SrC$_{6}$ in No. 221, lattice parameters set to SrB$_{6}$ values; WC; density of states within about 0.2 eV of the Fermi level 0.507 states/eV per atom
C$_{10}$F$_{4}$N$_{4}$S$_{4}$ in No. 14, lattice parameters set to C$_{10}$H$_{4}$N$_{4}$S$_{4}$ values; r2SCAN meta-GGA (remark: doubtful); hole mass (harmonic mean over directions) 2.756 m_e
InBr in No. 63, (010) plane strained biaxially by -4.5%, remaining dimensions unchanged; HSEsol; calculated smallest direct gap 1.128 eV [experiment: unstrained InBr (Cmcm): smallest direct gap 2.33 eV (2 K, polarised reflection)]
FeAlSn in No. 107, lattice parameters set to FeAlGe values; SCAN; density of states within about 0.2 eV of the Fermi level 0.147 states/eV per atom; spin polarisation near the Fermi level 99.50 %; largest spin moment on one atom 1.155 μB